{"compound": "SeS", "space_group": "No. 129", "method": "r²SCAN+rVV10, from the optical spectrum", "intraband plasma frequency [eV]": 5.39}
{"compound": "(110)-oriented Sc3Se4 surface", "space_group": "No. 221", "method": "r2SCAN", "electron work function [eV]": 3.76}
{"compound": "AlMnSi", "space_group": "No. 107", "system": "temperature: 300, grain: 20, mass of: Al, mass: 69.7", "method": "Boltzmann equation in r²SCAN, with Al's mass set to 69.7", "off-diagonal share of the phonon thermal conductivity at 300 K from r2SCAN Boltzmann transport with one atomic species assigned a different mass [%]": 0.00, "four-phonon scattering fraction for heat-carrying modes at 300 K from the Boltzmann transport equation with r2SCAN and an altered atomic mass for one element [%]": 3.0, "mean free path above which phonons carry half of the heat at 300 K (Boltzmann transport equation, r²SCAN, altered mass for one element) [nm]": 38.5, "a-axis lattice thermal conductivity κ_lat at 300 K with mass substitution on one element (r2SCAN, phonon BTE) [W m⁻¹ K⁻¹]": 21.98, "b-axis lattice thermal conductivity at 300 K (BTE, r2SCAN) with the atomic mass of one element changed [W m⁻¹ K⁻¹]": 21.98, "κL along c at 300 K (r2SCAN BTE, mass of one atomic species changed) [W m⁻¹ K⁻¹]": 16.60}
{"compound": "Al5Sb4P", "space_group": "R3m", "method": "r²SCAN+rVV10", "E_f [eV per atom]": -0.28}
{"compound": "WTaHfB2", "space_group": "No. 38", "method": "r2SCAN", "bulk modulus K [GPa]": 260}
{"compound": "(110)-oriented AlPt2 surface", "space_group": "No. 225", "method": "r2SCAN", "electron work function [eV]": 5.05}
{"compound": "LaAcTc2O10", "space_group": "P-4m2", "method": "r2SCAN", "magnetization M [Bohr magnetons per atom]": 0.00}
{"compound": "LaScO3", "space_group": "I4/mcm", "method": "r2SCAN", "mass per unit volume [g/cc]": 5.84, "E_compound − E_competing phases [meV/atom]": 49, "cohesive energy (E_coh) [eV per atom]": 7.08, "measured": "LaScO3 (perovskite, Pnma): density 5.786 g/cm³ (from unit-cell volume)"}
{"compound": "UAu2Sn", "space_group": "I4/mmm", "method": "r2SCAN", "mean atomic volume [Å³/atom]": 22.2, "measured": "UAu2Sn (Fm-3m): volume 21.10 Å³/atom (diffraction)"}
{"compound": "CaIrO3-type Fe2O3", "method": "r²SCAN+U", "mass per unit volume [g/cc]": 5.55, "E_compound − E_competing phases [meV/atom]": 176, "measured": "Fe2O3 (α, R-3c): density 5.24 g/cm³ (mineral)"}
{"compound": "filled skutterudite Fe4EuP12", "method": "r²SCAN, at 300 K with vibrations", "V(300 K) from r2SCAN with phonon contributions [Å³/atom]": 14.04}
{"compound": "CuLiSb", "space_group": "No. 186", "method": "r2SCAN", "computed band gap Eg [eV]": 0.00}